| formula | space group | system | method | largest spin moment on one atom [μB] | measured |
|---|---|---|---|---|---|
| barium cobalt molybdenum oxide (Ba2CoMoO6) | Fm-3m, No. 225 | at 5 GPa | HSE03 | 2.729 | Ba2CoMoO6 (Fm-3m) at ambient pressure: ordered moment = 2 μB (for Co, 4 K, neutron diffraction) |